First-principles data

[DFT-HSE06] ScTe [#187]: mean atomic volume = 25 Å^3/atom; vs expt.: ScTe (P63/mmc): volume 24.71 Å³/atom (293 K, diffraction)
[DFT-PBEsol] TiNbCAs [#187]: electrical resistivity at 300 K = 35 micro-ohm cm
[DFT-HSE06] Ta3W4Ru [#25]: theoretical Eg = 0.0 eV
[HSE06+D3(BJ)] 3R-MoSe2, biaxially strained by +1.2% in the (0001) plane: theoretical lowest direct band-gap energy E_dir = 1.772 eV; vs expt.: unstrained MoSe2 (2H, P63/mmc): smallest direct gap 1.6 eV
[DFT-HSE06] ordered In0.25Ga0.625Al0.125P [#156]: theoretical Eg = 1.6 eV
[DFT-r2SCAN] CsRbCaClI3 [#44]: mean atomic volume = 45 Å^3/atom
[DFT-PBEsol] Heusler FeCo2Ge, -1.2% strain applied along the [110] axis: lowest optical-branch frequency at the BZ center (negative for an imaginary mode) = 197.4 cm^-1
[DFT-r2SCAN] MgZnSn2O6 [R3]: harmonic average of the effective mass of holes over crystal directions = 2.074 m_e